Y2CuO4 (space group I4/mmm) was studied in HISS, where its theoretical band gap E_g equals 0.00 eV.
Mn substituting for Ti in Sn2TiO4 (space group P42/mbc) (1 in 4) was studied in hybrid DFT (HSE06), where its theoretical maximum bandgap in the neighbourhood of the Fermi energy equals 0.998 eV, its theoretical gap between the highest occupied and lowest unoccupied levels equals 0.998 eV, its net spin magnetic moment per cell equals 3 Bohr magnetons and its highest spin moment of any atom equals 2.941 Bohr magnetons. Measurements on Sn2TiO4 (P42/mbc) find an optical gap of 1.5 eV (roughly, the onset of the photovoltage, at an unstated temperature, by surface photovoltage spectroscopy, on a powder).
Within DFT-PBEsol, the (100) surface of AgSnBi (space group I4mm) (6.7 Å film) (remark: doubtful) is found to have a density of states within about 0.2 eV of the Fermi energy of 0.478 states/eV per atom.
A substitutional Na impurity at the Ca site (next to 4 Ca and 12 Pt) in Ca3Pt8In (space group Cm) (1 in 9) was studied in HSEsol, where its density of states within about 0.4 eV of the Fermi energy equals 0.337 states/eV per atom.